Computed values

With HSE06, we obtain for BaMgGa3 (I-4m2) (remark: without LO-TO splitting) a highest phonon wavenumber at q = 0 (without LO–TO splitting) of 228 1/cm. Calculations on Ti2AgCu (P4mm) with HSE06 yield an elastic Debye temperature θD of 386.1 K. With PBEsol, we obtain for In4As2PSb (I-4) a wavenumber of the lowest-lying optical phonon at the Brillouin zone centre (negative if imaginary) of 47.26 1/cm. With LDA, we obtain for GaTaO4 (gallium orthotantalate) (Cmmm) a theoretical band-gap energy of 1.90 eV. As measured, GaTaO4 (P2/c) has a band gap of 4.61 eV (powder, diffuse reflectance). Calculations on TaNbTiSi6 (P2) with r²SCAN yield a density ρ of 6.320 g/cm^3, an average nearest-neighbor distance ⟨dNN⟩ of 2.560 angstrom, a cell length a of 4.750 angstrom, a b of 6.567 angstrom, a lattice parameter c of 4.763 angstrom and a β (conventional cell) of 119.9 °. Calculations on GeSiC2 (P-4m2) with mBEEF yield an atomic volume of 11.0 A^3/atom. With PBEsol, we obtain for Mg3ZnO4 (Pm-3m) (-3% uniaxial strain along [111]) an atomic volume of 9.3 A^3/atom. Calculations on RbTlSe (R3m) with PBEsol yield a theoretical band-gap energy of 1.44 eV.